Simulation summary

When an atomically thin sheet of InSe (ΔL/L0 = +1.6% along the in-plane direction orthogonal to a shortest lattice vector, other dimensions clamped) is calculated with r²SCAN, the calculated direct gap Eg,dir is 1.673 eV. When rhombohedral NaSbS2 (#166) is calculated with GW (G0W0 from PBE), the calculated direct gap Eg,dir is 1.798 eV. As measured, NaSbS2 (alloy, Fm-3m) has a smallest direct gap of 2.0 eV (film, optical absorption).